First-principles data

Within BLYP, YCrO4 (I41/amd) is found to have a bulk modulus B of 118 GPa. As measured, it has a bulk modulus of 136 GPa (zircon, powder, 300 K, high-pressure XRD).

Within hybrid DFT (HSE06), Ca3Fe2Si3O12 (Ia-3d) is found to have a calculated smallest direct band-gap energy Eg,dir of 3.99 eV.

chalcopyrite CdGeAs2 (I-42d) (structure from r2SCAN with the rVV10 vdW correction) was studied in G₀W₀@r2SCAN, where its calculated band-gap energy equals 0.4 eV. In experiments on it, the band gap is 0.53 eV (0 K).

Within BEEF-vdW, with its ensemble's spread, hexagonal ReB2 (P63/mmc) is found to have a ΔHf of -0.4 eV per atom.

β-AgI (P63mc) was studied in revPBE+D3, where its cell parameter a equals 4.566 angstrom and its cell length c equals 7.532 angstrom. When it is measured, a = 4.58, c = 7.49 Å (hexagonal, X-ray diffraction).

diaspore (AlO(OH)) was studied in HSE06+D3, where its cell parameter a equals 9.340 angstrom, its b-axis lattice constant equals 2.821 angstrom and its cell length c equals 4.354 angstrom. In experiments on it, a = 9.425 Å (Pbnm b is Pnma a, on the paper's own axes).

Within optB86b-vdW, B1 LaTe is found to have a cell parameter a of 6.439 angstrom. In experiments on it, a = 6.429 Å (NaCl type).

Within MS2, Cs2PdSe8 (I41/acd) is found to have a cell parameter a of 15.166 angstrom and a cell length c of 13.219 angstrom.

Within optB86b-vdW, cubic spinel CdCr2O4 (remark: in its own antiferromagnetic order) is found to have a net magnetic moment μ of 0.0 μ_B/atom.

InBr (Cmcm) was studied in revPBE (remark: it relaxed far from the starting structure), where its cell parameter a equals 4.819 angstrom, its b-axis lattice constant equals 18.876 angstrom and its cell length c equals 4.826 angstrom. As measured, InBr (Cmcm) has a = 4.46, b = 12.39, c = 4.73 Å (diffraction, on the paper's own axes).

Within r2SCANh, LaNiO2 (P4/mmm) is found to have a polycrystalline shear modulus G of 77.0 GPa, an orientation-averaged Young's modulus of 199 GPa, a Poisson's ratio (polycrystalline average) of 0.294, a C11 of 333 GPa, a C12 of 143 GPa and a C13 of 65.6 GPa.

Within DD-RSH-CAM with spin-orbit coupling, K2ReH9 (P-62m) (at the r²SCAN equilibrium geometry) is found to have a calculated band-gap energy of 8.2 eV.

wurtzite BeO (P63mc) was studied in r2SCAN0 (remark: the highest of several in any direction), where its ωLO(q → 0) equals 1146 cm⁻¹. As measured, it has a zone-centre LO phonon of 1070 cm⁻¹ (infrared Lorentz oscillator parameter).

2H-MoSe2 (P63/mmc) was studied in DFT (r2SCAN), where its calculated band-gap energy equals 1.2 eV. Experiment gives MoSe2 (P63/mmc) a band gap of 1.1 eV (indirect).

Within DFT (r2SCAN), KI (Fm-3m) is found to have an average volume per atom of 45 A^3/atom. In experiments on it, the volume is 44.09 Å³/atom (diffraction).

perovskite SmCrO3 was studied in BLYP, where its longitudinal wave velocity vl equals 6.40 km/s, its transverse sound velocity vt equals 3.52 km/s and its θ_Debye equals 511 K.